We ran GLLB-SC on Ba2Sr2Se3Te in I4/mmm, #139 (at 8 GPa) (remark: doubtful) and found that its harmonic mean of the directional hole effective masses is 0.432 m₀. We ran r2SCAN on Al5InP2As4 in P3m1, #156 (-1% uniaxial strain along [1-100]) and found that its harmonic mean of the directional hole effective masses is 0.319 m₀, its E_strained − E_unstrained is 0.838 meV/atom and its uniaxial stress (tension positive) is -1.159 GPa. We ran PBEsol on Cd3Be2STe4 in Cm (+3% shear strain between [010] and [100]) and found that its harmonic mean of the directional hole effective masses is 0.270 m₀, its E_strained − E_unstrained is 1.219 meV/atom and its tangential stress is 0.486 GPa. When FeN3O3Br in P6_3mc, #186 (at 3 GPa) is calculated with rVV10 (remark: doubtful), the harmonic mean of the directional hole effective masses is 2.288 m₀. We ran GFN1-xTB (tight binding) on MoSe2 in P-6m2 (at 1 GPa) (remark: doubtful: it relaxed to a cell whose proportions differ from the given one's by over 8%) and found that its harmonic mean of the directional hole effective masses is 1.523 m₀. As measured, MoSe2 (P63/mmc) has a hole mass of 0.6 m_e (monolayer, 80 K, micro-ARPES). We ran LDA on Cs3H2F in Immm, #71 and found that its harmonic mean of the directional hole effective masses is 1.086 m₀ and its median of the optical transition energies is 7.586 eV. We ran WC on Rb2GeClBr3 in Immm, #71 and found that its harmonic mean of the directional hole effective masses is 0.162 m₀. We ran LDA on Al2SeS in P21/m and found that its harmonic mean of the directional hole effective masses is 0.485 m₀. We ran PBEsol on trirutile-type magnesium tantalate (-4.5% biaxial strain in the (001) plane) and found that its harmonic mean of the directional hole effective masses is 1.755 m₀, its E_strained − E_unstrained is 51.60 meV/atom and its ⟨σ_∥⟩ (tension positive) is -16.72 GPa. We ran r2SCAN on Ag2MgSnS4 in I-42m, #121 and found that its harmonic mean of the directional hole effective masses is 0.470 m₀. When CdZnSnO4 in Pmma, #51 is calculated with r2SCAN (remark: doubtful), the harmonic mean of the directional hole effective masses is 3.095 m₀. When Sr3SnHf2O9 in P4/mmm, #123 (at 1.5 GPa) is calculated with LDA, the harmonic mean of the directional hole effective masses is 1.259 m₀. When MgAgAlSe3 in Cm, #8 (-3% uniaxial strain along [010]) is calculated with r2SCAN, the harmonic mean of the directional hole effective masses is 0.901 m₀, the E_strained − E_unstrained is 4.187 meV/atom and the uniaxial stress (tension positive) is -1.793 GPa. We ran HLE17 on C4H12I4N2 in P-1 (at 3 GPa) and found that its harmonic mean of the directional hole effective masses is 1.467 m₀. We ran WC on Pb3SSeTe in P3m1 (remark: doubtful) and found that its harmonic mean of the directional hole effective masses is 0.116 m₀. When C2H4N2S2 in P21/c (at 2 GPa) is calculated with LDA (remark: doubtful), the harmonic mean of the directional hole effective masses is 2.261 m₀. We ran GLLB-SC on Sr2TaNO3 in Immm (remark: doubtful) and found that its harmonic mean of the directional hole effective masses is 0.425 m₀. We ran r2SCAN on SnSi3O8 in C2, #5 (+4.5% biaxial strain in the (001) plane) (remark: doubtful: the cells may differ in a second way, such as a distortion that only some of them made, so their differences needn't come from the stated change) and found that its harmonic mean of the directional hole effective masses is 4.711 m₀ and its E_strained − E_unstrained is 2.983 meV/atom. When potassium tantalate (KTaO3) in Pm-3m, #221 (+1% biaxial strain in the (110) plane) is calculated with r2SCAN (remark: doubtful), the harmonic mean of the directional hole effective masses is 1.488 m₀. When RbCl2 in I4/mmm, #139 (+1.5% biaxial strain in the (110) plane) is calculated with AM05, the harmonic mean of the directional hole effective masses is 1.447 m₀, the E_strained − E_unstrained is 1.210 meV/atom and the ⟨σ_∥⟩ (tension positive) is 0.344 GPa. When RbKZrCl6 in I-4, #82 is calculated with LAK (remark: doubtful), the harmonic mean of the directional hole effective masses is 2.236 m₀. When Sr2BiSbO6 in R-3, #148 is calculated with PBEsol, the harmonic mean of the directional hole effective masses is 1.168 m₀. When C4H10NO5Re in Pca2_1, #29 (at 2 GPa) is calculated with HSE06+D3 (remark: doubtful), the harmonic mean of the directional hole effective masses is 7.619 m₀. When Pb3Mg2Se5 in R-3m (on the lattice of Pb3Cd2Se5) is calculated with r2SCAN, the harmonic mean of the directional hole effective masses is 0.208 m₀. We ran r²SCAN+D3(BJ)-ATM on C18H8N4O2 in C2/m, #12 (+2% uniaxial strain along [100]) (remark: doubtful) and found that its harmonic mean of the directional hole effective masses is 1.959 m₀. When Cs2Cu2HfSe4 in C222 is calculated with r2SCAN (remark: doubtful), the harmonic mean of the directional hole effective masses is 2.200 m₀. We ran r²SCAN+D3(BJ) on In2Ga4SeS5 in Cm, #8 (+3.6% shear strain between [010] and [100]) and found that its harmonic mean of the directional hole effective masses is 0.401 m₀, its E_strained − E_unstrained is 1.631 meV/atom and its tangential stress is 0.607 GPa. We ran PBEsol on Sr2SeTe in P4/nmm, #129 and found that its harmonic mean of the directional hole effective masses is 0.544 m₀. When AlGaO3 in C2/c, #15 is calculated with r2SCAN, the harmonic mean of the directional hole effective masses is 2.008 m₀. We ran HLE17 on silica (SiO2) in Cc, #9 (+4.5% shear strain between [010] and [001]) (remark: doubtful) and found that its harmonic mean of the directional hole effective masses is 2.422 m₀. When NaBaAs in P-62m, #189 is calculated with MS-B86bl, the harmonic mean of the directional hole effective masses is 0.332 m₀. When Cd5Mg3S7Te in Cm, #8 is calculated with GLLB-SC, the harmonic mean of the directional hole effective masses is 0.601 m₀.